When SrCu2Ga (P63/mmc, No. 194) is calculated with r2SCAN, the atomic volume is 21 Å3/atom. Experimentally, SrCu2Ga (R-3m) has a volume of 20.96 Å³/atom (diffraction). We ran r²SCAN+rVV10 on Fr6I5Cl (C2/m, No. 12) and found that its atomic volume is 57 Å3/atom. When Ti4InAlC2 (P-6m2, No. 187) is calculated with r2SCAN, the atomic volume is 14 Å3/atom. We ran r²SCAN+rVV10 on Tl2SrNb2O7 (C2/m, No. 12) and found that its atomic volume is 15 Å3/atom.